First-principles data

When Ag2O4SiZn (Pc) is measured, a = 5.42 Å (powder X-ray diffraction, on the paper's own axes). Ag2O4SiZn [Pc, #7] was studied in DFT-r2SCAN, where its lattice constant a equals 5.474 Å, its cell parameter along the b axis equals 5.447 Å, its c equals 8.783 Å and its lattice parameter β (conventional cell) equals 127.6 degrees.